When Br3 Li6 N1 (Fm-3m) is measured, the volume is 17.59 Å³/atom (diffraction). PBE+D4 predicts that cubic Br3 Li6 N1 in Fm-3m has a volume of 17.6 Å³ per atom.

PBEsol gives cubic In2 Ni1 S4 in Fd-3m (-2.25% uniaxial strain along [111], other dimensions held) a net moment of 0.15 μB per atom.

r²SCAN predicts that Ruddlesden-Popper Sr2TiO4 in I4/mmm has a calculated smallest direct gap of 2.530 eV.

PBE gives orthorhombic Nb5 Ru7 Ta1 Ti1 in Amm2 (-2% uniaxial strain along [100]) a longest distance from Ru to its first shell of neighbours of 3.150 Å and a mean transverse strain of 0.618 %.

PBE gives tetragonal Al1 Co6 Ta1 in P4/mmm (remark: doubtful) a volume of 11.8 Å³ per atom.

PBEsol predicts that double perovskite Cs2AgInF6 in Fm-3m (-3% uniaxial strain along [001]) has a mean electron mass of 0.43 electron masses.

PET-MAD-S 1.6 (machine-learned potential) gives trigonal As1 Au1 F1 P1 in P3m1 (remark: doubtful: it includes the strain energy of another functional's geometry) an energy of formation of -0.25 eV per atom.

PBEsol predicts that tetragonal Co1 Hf1 Ni1 Si2 in I-4m2 has a net moment of 0.09 μB per atom.

WC predicts that Nb has a density of states within about 0.2 eV of the Fermi level of 1.537 states/eV per atom and a mean Fermi velocity of 5.543 10⁵ m/s.

PBE gives CoAg2Cu5 in P3m1 (-2.25% uniaxial strain along [1-100]) a net moment of 0.20 μB per atom.

PBEsol gives orthorhombic Cu1 Fe1 La4 O8 in Cmmm (-1.6% biaxial strain in the (010) plane) a net moment of 0.22 μB per atom.

PET-OMAD-S (machine-learned potential) predicts that tetragonal La1 O1 P1 Zn1 in P4/nmm has a lowest optical phonon at the zone centre (negative if imaginary) of 43.56 cm⁻¹.

PBE+D3(BJ) predicts that Sc2S2Se in P-3m1 (remark: without LO-TO splitting) has a top optical phonon of 368 cm⁻¹.

HSE06 predicts that trigonal Hg1 Pb1 Se1 Te1 in P3m1 has a calculated band gap of 0.41 eV.

r²SCAN predicts that tetragonal Hg2 Li1 Si2 in P4/mbm has a density of states within about 0.2 eV of the Fermi level of 0.361 states/eV per atom.

LAK predicts that orthorhombic F14 Ge1 Si1 Tl6 in Cmmm (at 1.5 GPa) has a hole mass (harmonic mean over directions) of 1.174 m_e.